{"formula": "K2NiF4-type Rb2ZnF4", "sg": "I4/mmm", "xc": "SG4", "cell volume per atom [Å³/atom]": 17.0}
{"formula": "PtNi", "sg": "P213, cubic", "xc": "r2SCAN+rVV10", "cell volume per atom [Å³/atom]": 13.4}
{"formula": "InGa2AlP2N2", "sg": "P2, monoclinic", "case": "+2% uniaxial strain along [010]", "xc": "PET-MAD-S 1.6 (machine-learned potential)", "cell volume per atom [Å³/atom]": 16.5}
{"formula": "Mo2Ru7Co3", "sg": "Pm", "xc": "PBEsol", "cell volume per atom [Å³/atom]": 12.9}
{"formula": "ZrPtAl", "sg": "P-62m, hexagonal", "case": "-1% uniaxial strain along [1-100]", "xc": "r2SCAN", "cell volume per atom [Å³/atom]": 17.7}
{"formula": "Mo6Co7", "sg": "R-3m", "case": "+1.6% uniaxial strain along [0001]", "xc": "EAM (force field)", "cell volume per atom [Å³/atom]": 13.7, "experiment": "unstrained Mo6Co7 (R-3m): volume 12.90 Å³/atom (diffraction)"}
{"formula": "Ag3BiSe4", "sg": "Amm2, orthorhombic", "xc": "r2SCAN", "cell volume per atom [Å³/atom]": 26.2}
{"formula": "BiAsS4", "sg": "I-4", "xc": "SCAN+rVV10", "remark": "doubtful: it relaxed to a cell whose proportions differ from the given one's by over 8%", "cell volume per atom [Å³/atom]": 26.3}
{"formula": "Co2Ni3PtSi6", "sg": "Pm, monoclinic", "xc": "PBEsol", "cell volume per atom [Å³/atom]": 11.7}
{"formula": "Pt2NiAuAl6", "sg": "P3m1, trigonal", "xc": "r2SCAN", "cell volume per atom [Å³/atom]": 15.7}
{"formula": "zinc-blende CuCl", "sg": "F-43m", "xc": "PBEsol", "cell volume per atom [Å³/atom]": 18.7, "experiment": "volume 19.90 Å³/atom (diffraction)"}
{"formula": "Ti2Fe", "sg": "I4/mmm", "case": "+0.5% biaxial strain in the (110) plane", "xc": "PET-OMat-S (machine-learned potential)", "cell volume per atom [Å³/atom]": 14.2}
{"formula": "Gd3Ni3AlGa2", "sg": "Amm2", "xc": "PBEsol", "cell volume per atom [Å³/atom]": 17.5}
{"formula": "Sr2CaBr6", "sg": "C2/m, monoclinic", "case": "-1.5% uniaxial strain along [001]", "xc": "rev-vdW-DF2", "cell volume per atom [Å³/atom]": 33.6}
{"formula": "CrPt12Zn3", "sg": "P4/mmm, tetragonal", "case": "-1.5% biaxial strain in the (001) plane", "xc": "HSE06", "cell volume per atom [Å³/atom]": 14.5}
{"formula": "NbMo6", "sg": "R-3m", "xc": "PBEsol", "cell volume per atom [Å³/atom]": 15.6}
{"formula": "Au8In", "sg": "I4/mmm, tetragonal", "case": "-0.75% uniaxial strain along [110]", "xc": "PBEsol", "cell volume per atom [Å³/atom]": 17.4}
{"formula": "B2 RuAl", "sg": "Pm-3m", "case": "-0.8% biaxial strain in the (110) plane", "xc": "LDA", "cell volume per atom [Å³/atom]": 12.8, "experiment": "unstrained RuAl (Pm-3m): volume 13.39 Å³/atom (diffraction)"}
{"formula": "Zn4SSe2Te", "sg": "Pmm2, orthorhombic", "case": "at 4 GPa", "xc": "PBEsol", "cell volume per atom [Å³/atom]": 21.6}
{"formula": "Li5PO5", "sg": "C2/m", "xc": "PBEsol", "cell volume per atom [Å³/atom]": 8.0}
{"formula": "GaAl2Bi3", "sg": "P3m1, trigonal", "xc": "PBEsol", "cell volume per atom [Å³/atom]": 31.9}
{"formula": "TlPbGeO3F", "sg": "P-6m2, hexagonal", "case": "at 5 GPa", "xc": "TM", "cell volume per atom [Å³/atom]": 17.9}
{"formula": "CoCu", "sg": "Pmma, orthorhombic", "case": "at 20 GPa", "xc": "HSE06", "remark": "doubtful", "cell volume per atom [Å³/atom]": 10.8}
{"formula": "RbScSSe", "sg": "R3m, rhombohedral", "xc": "PBEsol", "cell volume per atom [Å³/atom]": 25.1}
{"formula": "SrHfPb2O6", "sg": "F-43m, cubic", "xc": "HSE06", "cell volume per atom [Å³/atom]": 14.4}
{"formula": "Ni3AgSn2Sb", "sg": "Cm, monoclinic", "case": "at 12 GPa", "xc": "SevenNet-l3i5 (machine-learned potential)", "cell volume per atom [Å³/atom]": 16.1}
{"formula": "RuCuPtAl", "sg": "F-43m, cubic", "xc": "r2SCAN", "cell volume per atom [Å³/atom]": 13.9}
{"formula": "CaVAsO6", "sg": "P312, trigonal", "xc": "HSE06", "cell volume per atom [Å³/atom]": 11.7}
{"formula": "C14 TiCr2", "sg": "P63/mmc", "case": "-0.75% biaxial strain in the (10-10) plane", "xc": "HSE06", "cell volume per atom [Å³/atom]": 12.9, "experiment": "unstrained TiCr2 (P63/mmc): volume 14.05 Å³/atom (diffraction)"}
{"formula": "PbBeS2", "sg": "R-3m, rhombohedral", "case": "at 1.5 GPa", "xc": "PBEsol", "cell volume per atom [Å³/atom]": 17.7}
{"formula": "SrIrRhO6", "sg": "P-31m", "xc": "PBEsol", "remark": "doubtful", "cell volume per atom [Å³/atom]": 13.6}
{"formula": "β-beryllium nitride", "case": "+3% biaxial strain in the (0001) plane", "xc": "r2SCAN", "cell volume per atom [Å³/atom]": 7.1, "experiment": "unstrained Be3N2 (Ia-3): volume 6.75 Å³/atom (diffraction)"}